{"compound": "trigonal Rb4GaNbF12", "space_group": "P-3m1, No. 164", "method": "DFT-PBEsol", "theoretical density [g/cm^3]": 3.833, "average nearest-neighbor distance [angstrom]": 2.096, "lattice constant a [angstrom]": 5.951, "length of lattice vector c [angstrom]": 10.35, "average of the 6 shortest interatomic distances from the Nb site [angstrom]": 1.904}
{"compound": "hexagonal Nb5N6", "space_group": "P63/mcm, No. 193", "system": "(11-20) plane strained biaxially by +2%", "method": "DFT-PBEsol", "remark": "doubtful", "average DOS within approximately ±0.4 eV of the Fermi level [states/eV per atom]": 0.296}
{"compound": "monoclinic ordered In0.4Ga0.6N", "space_group": "C2, No. 5", "system": "ε_[010] = -1%, uniaxial", "method": "DFT-PBEsol", "computed smallest direct gap [eV]": 0.633, "measured": "In0.4Ga0.6N (alloy, P63mc): band gap = 2.05 eV (film, optical transmission)"}
{"compound": "rhombohedral Y2ScAlN4", "space_group": "R3m, No. 160", "method": "DFT-PBEsol", "cell volume per atom [Å³/atom]": 12.0}
{"compound": "HfMoN2", "space_group": "P-6m2", "method": "DFT-PBEsol", "remark": "doubtful: it includes the strain energy of another functional's geometry", "formation energy from the elements [eV/atom]": -1.23}
{"compound": "rhombohedral Li8ZrO6", "space_group": "R-3, No. 148", "method": "DFT-PBE", "remark": "doubtful", "CBM effective mass [m_e]": 1.82}
{"compound": "hexagonal Pb2Ti2P3Cl3", "space_group": "P-6m2, No. 187", "method": "MACE-MPA-0 (machine-learned potential)", "lowest optical-branch frequency at the BZ center (negative for an imaginary mode) [cm-1]": -97.31}
{"compound": "orthorhombic ordered PtGe0.5Si0.5", "space_group": "Pmc21, No. 26", "system": "(001) plane strained biaxially by +1%", "method": "DFT-PBEsol", "computed VBM–CBM gap [eV]": 0.00}
{"compound": "Sc2CrFeO6", "space_group": "R3", "method": "DFT-PBE", "cell volume per atom [Å³/atom]": 10.9}
{"compound": "rhombohedral MgCdSn2O6", "space_group": "R3, No. 146", "system": "under 10 GPa", "method": "HSE06@PBE", "computed smallest direct gap [eV]": 3.759}
{"compound": "calcite-type InBO3", "space_group": "R-3c, No. 167", "system": "(0001) plane strained biaxially by -1.5%", "method": "DFT-PBEsol", "remark": "without LO-TO splitting", "highest-frequency Γ mode without LO–TO splitting [cm-1]": 1245}
{"compound": "tetragonal PbCdSTe", "space_group": "P4/mmm, No. 123", "system": "under 2 GPa", "method": "DFT-PBEsol", "cell volume per atom [Å³/atom]": 25.9}
{"compound": "monoclinic PtNi3", "space_group": "C2/m, No. 12", "system": "FM spin arrangement", "method": "RPBE", "formation energy from the elements [eV/atom]": -0.05}
{"compound": "rhombohedral TiWCB", "space_group": "R3m, No. 160", "method": "PET-MAD-S 1.6 (machine-learned potential)", "cell volume per atom [Å³/atom]": 10.7}
{"compound": "monoclinic In2Ga2AlP5", "space_group": "Cm, No. 8", "system": "(010) plane strained biaxially by +2%", "method": "GFN1-xTB (tight binding)", "strain energy per atom [meV atom⁻¹]": 7.739, "⟨σ_∥⟩ (tension positive) [GPa]": 2.605}
{"compound": "orthorhombic Ti3Cu3Ga2B", "space_group": "Amm2, No. 38", "method": "DFT-PBEsol", "average DOS within approximately ±0.2 eV of the Fermi level [states/eV per atom]": 0.691}
{"compound": "BiTe", "space_group": "R-3m", "method": "DFT-PBE", "remark": "doubtful: it includes the strain energy of another functional's geometry", "formation energy from the elements [eV/atom]": -0.06, "measured": "BiTe (P-3m1): formation enthalpy = -34 kJ/mol, or -0.1762 eV/atom (298 K, EMF of concentration cells)"}
{"compound": "tetragonal Pb3HfSn2O9", "space_group": "P4/mmm, No. 123", "system": "under 2.5 GPa", "method": "DFT-PBE", "volume change [%]": -1.567}
{"compound": "orthorhombic SnO", "space_group": "Pmn21, No. 31", "method": "GW (G0W0@PBE)", "computed VBM–CBM gap [eV]": 2.15, "measured": "SnO (P4/nmm): band gap = 0.7 eV"}
{"compound": "C", "system": "2D slab, biaxially strained in plane by +2.4%", "method": "DFT (LDA)", "WF [eV]": 4.76}
{"compound": "VMoAs2", "space_group": "P-6m2", "method": "MACE-MPA-0 (machine-learned potential)", "remark": "without LO-TO splitting", "highest-frequency Γ mode without LO–TO splitting [cm-1]": 236}
{"compound": "14H-SiC", "space_group": "P3m1, No. 156", "system": "ε_[1-100] = +1.6%, uniaxial", "method": "DFT-PBEsol", "CBM effective mass [m_e]": 0.44, "measured": "unstrained SiC (α, P63mc): electron mass = 0.6 m_e (averaged effective mass)"}
{"compound": "monoclinic CuCo6Ni", "space_group": "Pm, No. 6", "method": "PET-OMat-S (machine-learned potential)", "remark": "without LO-TO splitting", "highest-frequency Γ mode without LO–TO splitting [cm-1]": 282}
{"compound": "B2 IrAl", "space_group": "Pm-3m", "system": "-2% uniaxial strain along [111]", "method": "DFT (LDA)", "remark": "without LO-TO splitting", "highest-frequency Γ mode without LO–TO splitting [cm-1]": 332}
{"compound": "tetragonal ordered Cd0.5Hg0.5Se", "space_group": "P-4m2, No. 115", "method": "PET-OMAD-S (machine-learned potential)", "lowest optical-branch frequency at the BZ center (negative for an imaginary mode) [cm-1]": 26.27}
{"compound": "VSSe", "space_group": "P-6m2", "system": "+2% biaxial strain in the (0001) plane", "method": "DFT (LDA)", "magnetization M [μB per atom]": 0.20}
{"compound": "TiTaCo6", "space_group": "P4/mmm", "system": "+3.38% shear strain between [110] and [001]", "method": "DFT-PBE", "average DOS within approximately ±0.2 eV of the Fermi level [states/eV per atom]": 1.158, "strain energy per atom [meV atom⁻¹]": 7.022, "tangential stress [GPa]": 5.607}
{"compound": "tetragonal MgO", "space_group": "P42/mnm, No. 136", "system": "ε_[001] = -2%, uniaxial", "method": "PBE0@PBE", "computed smallest direct gap [eV]": 5.872, "measured": "unstrained MgO (rock-salt, Fm-3m): band gap = 7.8 eV (approximate)"}
{"compound": "Ru2Ni3Zn", "space_group": "P4/mmm", "method": "DFT-PBEsol", "theoretical density [g/cm^3]": 10.44, "average nearest-neighbor distance [angstrom]": 2.535, "lattice constant a [angstrom]": 2.576, "length of lattice vector c [angstrom]": 21.27, "average of the 12 shortest interatomic distances from the Ru site [angstrom]": 2.564}
{"compound": "orthorhombic HfVO4", "space_group": "Pmmn, No. 59", "system": "under 8 GPa", "method": "DFT-PBE", "magnetization M [μB per atom]": 0.17}
{"compound": "rhombohedral Zr2CN", "space_group": "R-3m, No. 166", "method": "DFT-r2SCAN", "formation energy from the elements [eV/atom]": -1.59}
{"compound": "tetragonal TiSeN2S", "space_group": "I-4m2, No. 119", "system": "with the lattice vectors of HfSeN2S", "method": "DFT-PBEsol", "average nearest-neighbor distance [angstrom]": 2.129, "average of the 4 shortest interatomic distances from the Ti site [angstrom]": 2.001}